At the PBEsol level, a gallium substitutional on germanium (GaGe) in BeGeAs2 [R3m, #160] (site fraction 1/7) shows a lattice parameter a of 3.813 Å, a lattice parameter c of 18.70 Å, a doped-site bond distance d_avg, averaged over the 4 nearest neighbours of 2.444 Å and an atomic volume change ΔΩ/Ω0 of -0.132 %.
At the PBEsol level, Co3GeSnS2 [R-3m] shows a lattice parameter a of 5.115 Å and a lattice parameter c of 12.98 Å.
At the PBE level, a lithium substitutional on palladium (LiPd) (next to 3 Ni and 9 Pd) in Ni4Pd3 [R-3m, #166] (doped with 8.33% lithium) shows a lattice parameter a of 2.644 Å, a lattice parameter c of 44.66 Å, a doped-site bond distance d_avg, averaged over the 12 nearest neighbours of 2.682 Å and an atomic volume change ΔΩ/Ω0 of -1.075 %.
At the PBE level, a germanium substitutional on indium (GeIn) in CuPt-type In0.5Al0.5P (site fraction 1/7) shows a lattice parameter a of 4.018 Å, a lattice parameter c of 19.96 Å, a doped-site bond distance d_avg, averaged over the 4 nearest neighbours of 2.430 Å and an atomic volume change ΔΩ/Ω0 of -1.194 %.
According to PBEsol, Zn2STe [R3m] has a lattice parameter a of 4.040 Å, a lattice parameter c of 19.82 Å, a ρ of 5.164 g/cm3, a ⟨dNN⟩ of 2.397 Å and a shortest nearest-neighbor distance of 2.308 Å.
According to r2SCAN, YScO3 [R3c, #161] has a lattice parameter a of 5.571 Å and a lattice parameter c of 14.41 Å.
At the PBEsol level, an aluminum substitutional on silicon (AlSi) in Si4Ge3C [P-43m, #215] (doped with 12.5% aluminum) shows a lattice parameter a of 5.249 Å, an avg. dopant–NN distance of 2.019 Å and an atomic volume change ΔΩ/Ω0 of 0.910 %.
At the PBEsol level, NiFeGe2 [Pmn2_1, #31] shows a lattice parameter a of 3.081 Å, a b of 5.446 Å, a lattice parameter c of 6.099 Å, a ρ of 8.431 g/cm3, a ⟨dNN⟩ of 2.317 Å and a shortest nearest-neighbor distance of 2.307 Å.
According to PBE, MnCdTe2 [P-3m1, #164] has a lattice parameter a of 4.241 Å, a lattice parameter c of 6.890 Å, a ρ of 6.539 g/cm3, a ⟨dNN⟩ of 2.958 Å and a shortest nearest-neighbor distance of 2.920 Å.
At the PBE level, a tungsten substitutional on gallium (WGa) in GaScO3 [R3c, #161] (site fraction 1/8) shows a lattice parameter a of 5.243 Å, a lattice parameter c of 14.07 Å, a doped-site bond distance d_avg, averaged over the 6 nearest neighbours of 2.108 Å and an atomic volume change ΔΩ/Ω0 of 1.266 %.
At the PBEsol level, brookite TiO2 shows a lattice parameter a of 5.126 Å, a b of 9.174 Å, a lattice parameter c of 5.444 Å, a ρ of 4.145 g/cm3, a ⟨dNN⟩ of 1.879 Å and a shortest nearest-neighbor distance of 1.860 Å. When TiO2 (Pbca) is measured, a = 9.19 Å (oP24, on the paper's own axes) and the density is 4.17 g/cm³ (brookite, theoretical density).
According to PBEsol, a tin substitutional on arsenic (SnAs) in zinc blende AlAs (site fraction 1/16) has a lattice parameter a of 5.714 Å, a doped-site bond distance d_avg, averaged over the 4 nearest neighbours of 2.602 Å and an atomic volume change ΔΩ/Ω0 of 1.746 %.
At the PBE level, rock salt BaSe [Fm-3m, #225] shows a lattice parameter a of 6.671 Å, a ρ of 4.839 g/cm3, a ⟨dNN⟩ of 3.336 Å and a shortest nearest-neighbor distance of 3.336 Å. When BaSe (Fm-3m) is measured, a = 6.62 Å (rock-salt) and the density is 5.02 g/cm³ (B1).
At the PBE level, Nb substituting for Mo in W5Mo2 [I4/mmm] (10% Nb) shows a lattice parameter a of 3.179 Å, a lattice parameter c of 22.25 Å, a doped-site bond distance d_avg, averaged over the 8 nearest neighbours of 2.765 Å and an atomic volume change ΔΩ/Ω0 of 0.340 %.
At the r2SCAN level, AlRe2B2 [Cmmm, #65] shows a lattice parameter a of 3.042 Å, a b of 11.53 Å, a lattice parameter c of 3.024 Å, a ρ of 13.19 g/cm3, a ⟨dNN⟩ of 2.120 Å and a shortest nearest-neighbor distance of 1.835 Å.
According to PBEsol, Co3TiN [Pm-3m, #221] has a lattice parameter a of 3.724 Å, a ρ of 7.676 g/cm3, a ⟨dNN⟩ of 2.016 Å and a mean nearest-neighbour (NN) distance of titanium for a coordination number of 12 of 2.633 Å.
According to PBE+D3(BJ), an yttrium substitutional on tantalum (YTa) (next to 3 S and 3 Se) in WTaS2Se2 [P3m1, #156] (site fraction 1/6) has a lattice parameter a of 3.325 Å, a lattice parameter c of 24.71 Å, a doped-site bond distance d_avg, averaged over the 6 nearest neighbours of 2.719 Å and an atomic volume change ΔΩ/Ω0 of 2.050 %.
At the PBE level, an antimony substitutional on silicon (SbSi) in beta-Si3N4 (site fraction 1/12) shows a lattice parameter a of 7.795 Å, a lattice parameter c of 2.987 Å, a doped-site bond distance d_avg, averaged over the 4 nearest neighbours of 2.049 Å and an atomic volume change ΔΩ/Ω0 of 4.649 %.
At the rev-vdW-DF2 level, an arsenic substitutional on selenium (AsSe) (next to 3 W) in MoWSe2Te2 [P3m1, #156] (doped with 12.5% arsenic) shows a lattice parameter a of 3.428 Å, a lattice parameter c of 13.41 Å, a doped-site bond distance d_avg, averaged over the 3 nearest neighbours of 2.545 Å and an atomic volume change ΔΩ/Ω0 of -0.738 %.
At the PBE level, ScInN2 [R-3m] shows a lattice parameter a of 3.269 Å and a lattice parameter c of 31.76 Å.
At the LDA level, an aluminum substitutional on germanium (AlGe) in ordered Ge1.5Si1.5N4 [R3, #146] (site fraction 1/6) shows a lattice parameter a of 9.354 Å, a lattice parameter c of 5.734 Å, a doped-site bond distance d_avg, averaged over the 4 nearest neighbours of 1.837 Å and an atomic volume change ΔΩ/Ω0 of 0.139 %.
According to PBEsol, an arsenic substitutional on germanium (AsGe) (next to 4 Si) in ordered Sn0.125Si0.375Ge0.5 [Amm2, #38] (site fraction 1/16) has a lattice parameter a of 4.028 Å, a b of 8.095 Å, a lattice parameter c of 11.38 Å, a doped-site bond distance d_avg, averaged over the 4 nearest neighbours of 2.517 Å and an atomic volume change ΔΩ/Ω0 of 0.640 %.
According to PBEsol, NbAlPb2O6 [P4/mmm, #123] has a lattice parameter a of 3.942 Å and a lattice parameter c of 7.800 Å.
According to PBE, sulvanite-type Cu3TaS4 [P-43m] has a lattice parameter a of 5.555 Å, a ρ of 4.841 g/cm3, a ⟨dNN⟩ of 2.341 Å and a mean nearest-neighbour (NN) distance of sulfur for a coordination number of 4 of 2.363 Å. As measured, it has a = 5.514 Å (powder).